Be3(PO4)2·2H2O (C2/c): calculated and measured properties

### Volume
| source | value | notes |
|---|---|---|
| expt. | 9.15 Å³/atom | diffraction |
| the RPA on the volume (on r2SCAN's orbitals) | 9.08 Å³/atom | calculated |
| DFT (r2SCAN) | 9.11 Å³/atom | calculated |
| r2SCAN+rVV10 | 8.91 Å³/atom | calculated |